Simulation summary

compound & symmetry & case & measured & theory & remark & result \\
\hline
MgAg2GeS4 & Pmn21 & - & - & HSE06 & - & computed largest eigenvalue gap in the neighborhood of the Fermi level 2.210 eV; computed energy gap between occupied and unoccupied states 2.210 eV \\
indium monoantimonide & P3m1, #156 & Sb-site Bi (Bi(Sb)), 1 in 18 & undoped InSb (zincblende, F-43m): band gap 0.18 eV (298 K) & PBE0+SOC & - & computed largest eigenvalue gap in the neighborhood of the Fermi level 0.450 eV; computed energy gap between occupied and unoccupied states 0.450 eV \\
Mg2 O5 Te1 & C2/c, #15 & Mg-site Zn (Zn(Mg)), 1 in 12 & - & r2SCAN & - & computed largest eigenvalue gap in the neighborhood of the Fermi level 3.115 eV; computed energy gap between occupied and unoccupied states 3.115 eV \\
Al2 S2 Se1 & I41md, #109 & neutral vacancy on the Se sublattice (V(Se)), 40-atom cell & - & HSE06 & - & computed largest eigenvalue gap in the neighborhood of the Fermi level 3.446 eV; computed energy gap between occupied and unoccupied states 3.446 eV \\
ordered Hg0.125Zn0.875S0.5Te0.5 & P3m1, #156 & neutral vacancy on the Zn sublattice (V(Zn)) (site 4 of 7), 48-atom cell & - & HSE03 & - & computed largest eigenvalue gap in the neighborhood of the Fermi level 0.485 eV; computed energy gap between occupied and unoccupied states 0.000 eV \\
strontium tungsten oxide & C2/c, #15 & W-site Rh (Rh(W)), 1 in 4 & - & HSE06 & doubtful & computed largest eigenvalue gap in the neighborhood of the Fermi level 1.681 eV \\
Sr2AlNbO6 & Fm-3m & As substituting for O, 1 in 24 & - & DD-RSH-CAM & doubtful: the run may have ended in a false, metastable or unconverged electronic or spin state & computed largest eigenvalue gap in the neighborhood of the Fermi level 2.553 eV; computed energy gap between occupied and unoccupied states 0.000 eV; max. atomic spin moment ms 0.376 μ_B \\
Pb4S2SeTe & P-1 & neutral Pb vacancy (next to 3 S and 3 Se), 32-atom cell & - & HSE06 & - & computed largest eigenvalue gap in the neighborhood of the Fermi level 1.126 eV; computed energy gap between occupied and unoccupied states 0.000 eV \\
barium indium oxide & Pmm2, #25 & neutral H interstitial (H(i)), 36-atom cell & Ba2In2O5 (Ima2): optical gap 2.94 eV (at an unstated temperature, by diffuse reflectance spectroscopy, on a polycrystal) & DD-RSH-CAM & doubtful & computed largest eigenvalue gap in the neighborhood of the Fermi level 1.423 eV \\
Al1 Cd3 In1 O6 & R3m, #160 & neutral vacancy on the Cd sublattice (V(Cd)) (site 3 of 3), 33-atom cell & - & PBE0-1/3 & doubtful & computed largest eigenvalue gap in the neighborhood of the Fermi level 1.229 eV \\
Hf1 Mg4 O8 Sn1 & F-43m, #216 & neutral Hf antisite on the Mg site (Hf(Mg)), 28-atom cell & - & TASK & - & computed largest eigenvalue gap in the neighborhood of the Fermi level 2.819 eV; computed energy gap between occupied and unoccupied states 0.967 eV \\
Bi1 Ga1 O3 & Pmc21, #26 & Bi-site Ge (Ge(Bi)), 1 in 6 & - & DD-RSH-CAM & doubtful & computed largest eigenvalue gap in the neighborhood of the Fermi level 2.094 eV \\
As6 Ga4 In3 P1 & P1, #1 & neutral Ga antisite on the In site (Ga(In)) (next to 3 As and 1 P), 28-atom cell & - & HSE06 & - & computed largest eigenvalue gap in the neighborhood of the Fermi level 0.892 eV; computed energy gap between occupied and unoccupied states 0.892 eV \\
magnesium boronitride & P4/mmm, #123 & Mg-site Be (Be(Mg)) (4-fold site), 1 in 12 & - & HSE06 & - & computed largest eigenvalue gap in the neighborhood of the Fermi level 1.437 eV; computed energy gap between occupied and unoccupied states 1.437 eV \\
Pb7SSe4Te2 & I4mm & - & - & HSE06 & - & computed largest eigenvalue gap in the neighborhood of the Fermi level 0.684 eV; computed energy gap between occupied and unoccupied states 0.684 eV \\
Au3 Na1 Te4 Ti1 & P-43m, #215 & - & - & HSE06 & - & computed largest eigenvalue gap in the neighborhood of the Fermi level 1.354 eV; computed energy gap between occupied and unoccupied states 1.354 eV \\
As2 Ge1 Te4 & R-3m, #166 & Te-site Br (Br(Te)) (6-fold site), 1 in 16 & - & HSE06 & - & computed largest eigenvalue gap in the neighborhood of the Fermi level 0.558 eV; computed energy gap between occupied and unoccupied states 0.000 eV \\
SrPt4P6 & C2/c & La substituting for Sr, 1 in 4 & - & HSE06 & - & computed largest eigenvalue gap in the neighborhood of the Fermi level 0.674 eV; computed energy gap between occupied and unoccupied states 0.000 eV \\
1T-stannic sulfide & - & - & band gap 2.28 eV (single crystal, XPS and inverse photoemission) & evGW0@r2SCAN & - & computed largest eigenvalue gap in the neighborhood of the Fermi level 2.447 eV; computed energy gap between occupied and unoccupied states 2.447 eV \\
Al2 B3 In1 N6 & Cm, #8 & neutral vacancy on the Al sublattice (V(Al)) (4-fold site), 36-atom cell & - & HSE06 & doubtful: the moment doesn't fit the electron count, so bands are partly filled on this k-mesh & computed largest eigenvalue gap in the neighborhood of the Fermi level 1.438 eV; computed energy gap between occupied and unoccupied states 0.000 eV; net spin magnetisation per cell 2 μ_B; max. atomic spin moment ms 0.543 μ_B \\
mercury monoxide & P3221, #154 & Hg-site Ga (Ga(Hg)), 1 in 12 & undoped HgO (Pnma): band gap 1.9 eV (powder) & vdW-DF3-opt1 & - & computed largest eigenvalue gap in the neighborhood of the Fermi level 0.643 eV; computed energy gap between occupied and unoccupied states 0.000 eV \\
As1 P1 Ru1 & P2/m, #10 & neutral Ru antisite on the As site (Ru(As)), 24-atom cell & undoped As1 P1 Ru1 (phase not stated): band gap 0.8 eV & HISS & - & computed largest eigenvalue gap in the neighborhood of the Fermi level 0.466 eV; computed energy gap between occupied and unoccupied states 0.466 eV; net spin magnetisation per cell 1 μ_B; max. atomic spin moment ms 1.223 μ_B \\
coesite (silicon(IV) oxide) & C2/c, #15 & O-site H (H(O)) (site 2 of 5), 1 in 16 & undoped SiO2 (amorphous, fused silica): band gap 9.0 eV (298 K) & HSE06 & - & computed largest eigenvalue gap in the neighborhood of the Fermi level 3.980 eV; computed energy gap between occupied and unoccupied states 2.034 eV; net spin magnetisation per cell 1 μ_B; max. atomic spin moment ms 0.103 μ_B \\
YAlN2 & P-4m2 & - & - & HSE06 & - & computed largest eigenvalue gap in the neighborhood of the Fermi level 1.962 eV; computed energy gap between occupied and unoccupied states 1.962 eV \\